Simulation summary

Within DFT (PBEsol), ZrSi3O8 [C222] is found to have a mass density of 4.206 g/cm³, an avg. NN distance r_NN of 1.806 angstrom, a unit cell dimension a of 5.122 angstrom, a b-axis lattice constant of 9.069 angstrom, a lattice constant c of 5.158 angstrom and a mean bond length between the Si site and its 6 nearest neighbours of 1.817 angstrom.
Within DFT (PBEsol), Zr3Sr2BaO9 [P4/mmm] is found to have a mass density of 5.645 g/cm³, an avg. NN distance r_NN of 2.240 angstrom, a unit cell dimension a of 4.153 angstrom, a lattice constant c of 12.46 angstrom and a mean bond length between the Zr site and its 6 nearest neighbours of 2.076 angstrom.
Within DFT (PBEsol), NiS [P4_2/mmc] is found to have a mass density of 4.931 g/cm³, an avg. NN distance r_NN of 2.170 angstrom, a unit cell dimension a of 3.276 angstrom, a lattice constant c of 5.695 angstrom and a mean bond length between the S site and its 4 nearest neighbours of 2.170 angstrom. When NiS (phase not stated) is measured, the density is 5.5 g/cm³ (298 K, hexagonal).
Within DFT (PBE), HfZr2SiO8 [I-4m2] is found to have a mass density of 5.753 g/cm³, an avg. NN distance r_NN of 1.850 angstrom, a unit cell dimension a of 6.812 angstrom, a lattice constant c of 6.432 angstrom and a mean bond length between the Hf site and its 4 nearest neighbours of 1.924 angstrom.
Zn3V [Pm-3m] (biaxial ε_∥ = -3%, (001) plane) was studied in DFT (PBE), where its mass density equals 7.590 g/cm³, its avg. NN distance r_NN equals 2.623 angstrom, its minimum first-shell coordination distance d_min of V equals 2.623 angstrom, its distance from vanadium to the furthest atom in its first coordination sphere equals 2.701 angstrom and its ε_⊥ (normal to the (001) plane) equals 2.725 %.
Within DFT (PBE), InLuO3 [C2/m] is found to have a mass density of 8.069 g/cm³, an avg. NN distance r_NN of 2.132 angstrom, a unit cell dimension a of 12.15 angstrom, a b-axis lattice constant of 3.339 angstrom, a lattice constant c of 7.131 angstrom and a β angle of the conventional unit cell of 106.1 degrees. In the lab, InLuO3 (P63cm) shows a density of 8.3 g/cm³.
Within DFT (PBEsol), Cd2Ta2O7 [Fd-3m] is found to have a mass density of 8.267 g/cm³, an avg. NN distance r_NN of 2.046 angstrom, a unit cell dimension a of 10.39 angstrom and a mean bond length between the Ta site and its 6 nearest neighbours of 1.969 angstrom. In experiments on it, a = 10.38 Å (diffraction).
AlGaInAs3 [P1] was studied in DFT (PBEsol), where its mass density equals 4.920 g/cm³, its avg. NN distance r_NN equals 2.485 angstrom, its unit cell dimension a equals 7.117 angstrom, its b-axis lattice constant equals 7.118 angstrom and its lattice constant c equals 12.99 angstrom.
GaAlSe3 [R3c] was studied in DFT (PBE), where its mass density equals 5.117 g/cm³, its avg. NN distance r_NN equals 2.556 angstrom, its unit cell dimension a equals 6.522 angstrom, its lattice constant c equals 17.64 angstrom and its mean bond length between the Ga site and its 6 nearest neighbours equals 2.633 angstrom.
Within DFT (PBEsol), VHfO4 [P2_1/c] is found to have a mass density of 7.399 g/cm³, an avg. NN distance r_NN of 1.937 angstrom, a unit cell dimension a of 5.522 angstrom, a b-axis lattice constant of 4.692 angstrom, a lattice constant c of 5.542 angstrom and a β angle of the conventional unit cell of 113.4 degrees.
cubic spinel Ga2ZnO4 was studied in DFT (PBEsol), where its mass density equals 6.130 g/cm³, its avg. NN distance r_NN equals 1.980 angstrom, its unit cell dimension a equals 8.352 angstrom and its mean bond length between the Ga site and its 6 nearest neighbours equals 1.997 angstrom. As measured, it has a density of 6.1544 g/cm³ and a = 8.32 Å (spinel).
Al2Y2BN5 [R3m] was studied in DFT (PBE), where its mass density equals 4.096 g/cm³, its avg. NN distance r_NN equals 1.876 angstrom, its unit cell dimension a equals 3.273 angstrom, its lattice constant c equals 40.99 angstrom and its mean bond length between the Y site and its 4 nearest neighbours equals 2.184 angstrom.
NbW [Cmmm] was studied in DFT (PBEsol), where its mass density equals 13.98 g/cm³, its avg. NN distance r_NN equals 2.769 angstrom, its unit cell dimension a equals 3.204 angstrom, its b-axis lattice constant equals 4.516 angstrom, its lattice constant c equals 4.542 angstrom and its mean bond length between the W site and its 8 nearest neighbours equals 2.774 angstrom.
Within DFT (PBEsol), CuAu-ordered GaP0.5As0.5 [P-4m2] is found to have a mass density of 4.775 g/cm³, an avg. NN distance r_NN of 2.388 angstrom, a unit cell dimension a of 3.923 angstrom, a lattice constant c of 5.545 angstrom and a mean bond length between the Ga site and its 4 nearest neighbours of 2.402 angstrom.
ScNbO4 [P-4m2] was studied in DFT (PBEsol), where its mass density equals 5.370 g/cm³, its avg. NN distance r_NN equals 2.003 angstrom, its unit cell dimension a equals 3.480 angstrom, its lattice constant c equals 5.155 angstrom and its mean bond length between the Sc site and its 4 nearest neighbours equals 2.040 angstrom.
W4Ti [R-3m] was studied in DFT (PBE), where its mass density equals 16.25 g/cm³, its avg. NN distance r_NN equals 2.729 angstrom, its unit cell dimension a equals 4.478 angstrom, its lattice constant c equals 13.83 angstrom and its mean bond length between the Ti site and its 8 nearest neighbours equals 2.767 angstrom.
Within DFT (r2SCAN), Ru3LuC [Pm-3m] (biaxial ε_∥ = -2.4%, (110) plane) is found to have a mass density of 12.12 g/cm³, an avg. NN distance r_NN of 2.187 angstrom, a minimum first-shell coordination distance d_min of Lu of 2.834 angstrom, a distance from lutetium to the furthest atom in its first coordination sphere of 2.956 angstrom and an ε_⊥ (normal to the (110) plane) of 1.814 %.
Within rev-vdW-DF2, 3R-WS2 [R3m] is found to have a mass density of 7.643 g/cm³, an avg. NN distance r_NN of 2.416 angstrom, a unit cell dimension a of 3.173 angstrom, a lattice constant c of 18.54 angstrom and a minimum pair distance r_min around W sites of 2.416 angstrom. Experimentally, WS2 (R3m) has a density of 7.73 g/cm³ (3R) and a = 3.16, c = 18.45 Å (3R).
NbHfC2 [P4/mmm] was studied in DFT (PBEsol), where its mass density equals 10.61 g/cm³, its avg. NN distance r_NN equals 2.254 angstrom, its unit cell dimension a equals 3.202 angstrom, its lattice constant c equals 4.507 angstrom and its mean bond length between the Nb site and its 6 nearest neighbours equals 2.261 angstrom.
Within DFT (r2SCAN), SnCoAu2 [Fm-3m] is found to have a mass density of 13.47 g/cm³, an avg. NN distance r_NN of 2.839 angstrom, a unit cell dimension a of 6.557 angstrom and a mean bond length between the Co site and its 8 nearest neighbours of 2.839 angstrom.
SbBN2 [P-62m] was studied in rev-vdW-DF2, where its mass density equals 5.452 g/cm³, its avg. NN distance r_NN equals 1.678 angstrom, its unit cell dimension a equals 5.437 angstrom and its mean bond length between the Sb site and its 3 nearest neighbours equals 2.167 angstrom.
Within DFT (PBE), Pt4NiCo3 [Im-3m] is found to have a mass density of 15.41 g/cm³, an avg. NN distance r_NN of 2.610 angstrom, a unit cell dimension a of 6.027 angstrom and a mean bond length between the Pt site and its 8 nearest neighbours of 2.610 angstrom.
CoPbSO [Cmcm] was studied in DFT (PBE), where its mass density equals 7.291 g/cm³, its avg. NN distance r_NN equals 2.239 angstrom, its unit cell dimension a equals 3.886 angstrom, its b-axis lattice constant equals 12.26 angstrom, its lattice constant c equals 6.009 angstrom and its mean bond length between the Pb site and its 10 nearest neighbours equals 3.029 angstrom.
Within DFT (PBEsol), Ca3PCl3 [Pm-3m] is found to have a mass density of 2.411 g/cm³, an avg. NN distance r_NN of 2.809 angstrom, a unit cell dimension a of 5.619 angstrom and a mean bond length between the Cl site and its 4 nearest neighbours of 2.809 angstrom. As measured, it has a = 5.683 Å (Mg3NF3 type, powder, X-ray diffraction).
Within rVV10, SnSTe [P-6m2] is found to have a mass density of 5.504 g/cm³, an avg. NN distance r_NN of 2.911 angstrom, a unit cell dimension a of 3.711 angstrom, a lattice constant c of 28.17 angstrom and a mean bond length between the Sn site and its 6 nearest neighbours of 3.012 angstrom.
Within DFT (PBE), GaPO4 [I-4] is found to have a mass density of 2.943 g/cm³, an avg. NN distance r_NN of 1.600 angstrom, a unit cell dimension a of 4.982 angstrom, a lattice constant c of 7.487 angstrom and a minimum pair distance r_min around Ga sites of 1.847 angstrom. As measured, GaPO4 (trigonal, P3121) has a density of 3.567 g/cm³.
Within PBE+D3(BJ), ordered HfS1.5Se0.5 [P3m1] is found to have a mass density of 6.684 g/cm³, an avg. NN distance r_NN of 2.575 angstrom, a unit cell dimension a of 3.534 angstrom, a lattice constant c of 12.22 angstrom and a mean bond length between the Hf site and its 6 nearest neighbours of 2.587 angstrom.
Within DFT (PBEsol), Bi2RuAlO6 [R-3] is found to have a mass density of 9.293 g/cm³, an avg. NN distance r_NN of 2.020 angstrom, a unit cell dimension a of 5.590 angstrom, a lattice constant c of 12.72 angstrom and a mean bond length between the Ru site and its 6 nearest neighbours of 2.050 angstrom.
Re2NbHf [C2/m] was studied in DFT (r2SCAN), where its mass density equals 16.08 g/cm³, its avg. NN distance r_NN equals 2.743 angstrom, its unit cell dimension a equals 5.623 angstrom, its b-axis lattice constant equals 8.900 angstrom, its lattice constant c equals 2.844 angstrom and its β angle of the conventional unit cell equals 110.9 degrees.
Within DFT (LDA), ordered Si0.5Sn0.5 [P6_3/mmc] is found to have a mass density of 5.648 g/cm³, an avg. NN distance r_NN of 2.795 angstrom, a unit cell dimension a of 3.768 angstrom, a lattice constant c of 7.019 angstrom and a minimum pair distance r_min around Sn sites of 2.795 angstrom.
Within DFT (PBEsol), wurtzite CdTe [P6_3mc] is found to have a mass density of 5.798 g/cm³, an avg. NN distance r_NN of 2.815 angstrom, a unit cell dimension a of 4.592 angstrom, a lattice constant c of 7.530 angstrom and a mean bond length between the Te site and its 4 nearest neighbours of 2.816 angstrom. In the lab, it shows a density of 5.9 g/cm³ (wurtzite, 300 K) and a = 4.58, c = 7.5 Å (wurtzite).
Within DFT (r2SCAN), ZrSi2C3 [P3m1] is found to have a mass density of 4.129 g/cm³, an avg. NN distance r_NN of 1.934 angstrom, a unit cell dimension a of 3.233 angstrom, a lattice constant c of 16.29 angstrom and a mean bond length between the Zr site and its 4 nearest neighbours of 2.135 angstrom.